## Fe2Ru3Ni3 in Pmmm, -1.2% uniaxial deformation along [010]
DFT (r2SCAN) results
net moment: 0.98 μB/atom

## Fe in Fm-3m
WC results
remark: doubtful
net moment: 0.59 μB/atom
observed: Fe (Im-3m): saturation moment per atom = 2.22 μB (magnetization)